How well do first-principles methods describe BaYFeO4 (Pnma)?

Volume. Calculations give 13.76 Å³/atom with r2SCAN+U. Experiment gives 13.70 Å³/atom (295 K, diffraction).